Within DFT-r2SCAN, breithauptite (NiSb) [No. 194] (remark: without LO-TO splitting) is found to have a highest zone-center phonon frequency of 258 cm⁻¹.
Within DFT-r2SCAN, Fe4Al3 [No. 139] is found to have a formation energy of -0.19 eV per atom.
Within DFT-HSE06, Mg3ZnSeTe3 [No. 8] (under biaxial strain of -0.75% in the (100) plane) is found to have a calculated band gap of 2.52 eV.
Within rigid-ion Morse (force field), 2H-CuAlO2 [P63/mmc] (-1.5% uniaxial strain along [1-100]) is found to have a volume of 9.8 Å³ per atom. In experiments on unstrained CuAlO2 (P63/mmc), the volume is 9.99 Å³/atom (diffraction).
WZ InP (under biaxial strain of -1.5% in the (10-10) plane) was studied in optB88-vdW, where its volume equals 26.4 Å³ per atom. In experiments on unstrained InP (F-43m), the volume is 25.27 Å³/atom (diffraction).
Cs5H3F2 [No. 12] (under biaxial strain of +1.2% in the (001) plane) was studied in DFT (LDA), where its volume equals 26.4 Å³ per atom.
MgYCu2 [No. 194] was studied in DFT-r2SCAN, where its formation energy equals -0.21 eV per atom.
Al6P2AsSb3 [No. 156] (under biaxial strain of -1.5% in the (11-20) plane) was studied in PET-OMAD-S (machine-learned potential) (remark: without LO-TO splitting), where its highest zone-center phonon frequency equals 427 cm⁻¹.
VSe [P63/mmc] (+2% uniaxial strain along [0001]) was studied in WC (remark: not the ground state), where its net magnetic moment equals 1.33 μB per atom.
CaZn2PI3 [No. 6] was studied in DFT-r2SCAN, where its volume equals 33.9 Å³ per atom.
δ′-NbN [No. 194] was studied in DFT-r2SCAN, where its resistivity from phonons at 300 K (in the basal plane) equals 19.55 μΩ cm, its resistivity from phonons at 300 K (along c) equals 15.38 μΩ cm, its electron-phonon coupling constant λ equals 0.183 and its electrons' mean free path at 300 K equals 15.49 nm. Experimentally, NbN (cubic, Fm-3m) has a resistivity of 58 μΩ cm. Experimentally, NbN (phase not stated) has a resistivity of 78 μΩ cm and an electron–phonon coupling constant of 0.95 (femtosecond pump-probe reflectivity).
Na2CuAsTe4 [No. 121] was studied in v2-sregTM, where its density of states within about 0.2 eV of the Fermi level equals 0.515 states/eV per atom.
Within MACE-MPA-0 (machine-learned potential), PdAuSn2 [P-3m1] is found to have a volume of 22.1 Å³ per atom.
C54 RuAl2 was studied in rev-vdW-DF2, where its volume equals 14.0 Å³ per atom.
Within OFR2, CaAg2Ge2 [No. 139] (uniaxially strained by -2% along [110]) is found to have a volume of 19.7 Å³ per atom. Experimentally, unstrained CaAg2Ge2 (I4/mmm) has a volume of 20.49 Å³/atom (diffraction).
Within PET-OMAD-S (machine-learned potential), GaSc3InN5 [Imm2] is found to have a lowest optical phonon at the zone centre (negative if imaginary) of 53.28 cm⁻¹.
Within DD-r2SCANH, V2MoO8 [Cmm2] (+2% uniaxial strain along [100], other dimensions held) is found to have a calculated band gap of 2.58 eV.
Within DFT (LDA), VTaCN [No. 187] is found to have a density of states within about 0.2 eV of the Fermi level of 0.533 states/eV per atom and a mean Fermi velocity of 4.509 10⁵ m/s.
La2AgAu3Si4 [No. 21] was studied in PET-OMat-S (machine-learned potential), where its shear modulus (Hill average) equals 51.37 GPa, its Young's modulus (Hill average) equals 132.4 GPa, its highest zone-centre vibration of the computed cell equals 403.9 cm⁻¹, its energy of mixing from LaAg2Si2 and LaAu2Si2 in the I4/mmm structure equals -5.700 meV/atom, its Poisson's ratio (Hill average) equals 0.289 and its longitudinal speed of sound in a polycrystal equals 4.352 km/s.
Within DFT-PBEsol, Ag3CuS2 [No. 166] (remark: without LO-TO splitting) is found to have a highest zone-center phonon frequency of 440 cm⁻¹.
PdCu4In [No. 65] was studied in DFT-r2SCAN, where its volume equals 13.7 Å³ per atom.
TiTaAl6 [C2/m] was studied in DFT-r2SCAN, where its density of states within about 0.2 eV of the Fermi level equals 0.297 states/eV per atom.
Within PET-OMAD-S (machine-learned potential), CdHgZn3S5 [No. 44] is found to have a shear modulus (Hill average) of 25.47 GPa, a Young's modulus (Hill average) of 68.03 GPa, a Poisson's ratio (Hill average) of 0.335, a longitudinal speed of sound in a polycrystal of 4.447 km/s, a transverse speed of sound in a polycrystal of 2.213 km/s and an elastic Debye temperature of 266.4 K.
Within DFT-PBEsol, TiNb5Al2C4 [P3m1] is found to have a volume of 13.1 Å³ per atom.
Within DFT-PBEsol, K4SeSO6 [P3m1] (-3% biaxial strain in the (0001) plane, other dimensions held) is found to have an energy relative to the unstrained cell of 8.770 meV/atom and a mean in-plane stress, positive in tension of -2.757 GPa.
TiRu2NiAl2 [No. 65] was studied in DFT-PBEsol, where its elastic Debye temperature equals 544.0 K.
MgAgBi [No. 186] was studied in DFT-PBEsol, where its elastic constant C33 equals 80.72 GPa, its elastic constant C44 equals 9.10 GPa, its Poisson's ratio (Hill average) equals 0.405, its longitudinal speed of sound in a polycrystal equals 2.997 km/s, its transverse speed of sound in a polycrystal equals 1.200 km/s and its elastic Debye temperature equals 140.1 K.
Within DFT-PBEsol, Cs2Ba2AsSb [No. 99] is found to have a mean electron effective mass of 0.27 electron masses.
In3Al3Sb2As4 [No. 156] (under 2 GPa) was studied in DFT-HSE06 (remark: without LO-TO splitting), where its highest zone-center phonon frequency equals 384 cm⁻¹.
KTlLi4Nb2S8 [No. 6] was studied in DFT-HSE06, where its calculated band gap equals 3.42 eV.
Nb2MoO8 [No. 8] was studied in DFT (LDA), where its hole mass (harmonic mean over directions) equals 2.021 m_e.
Within optPBE-vdW, Y2PdAg [P4/mmm] (+2% biaxial strain in the (110) plane, other dimensions held) (remark: without LO-TO splitting) is found to have a highest zone-center phonon frequency of 153 cm⁻¹.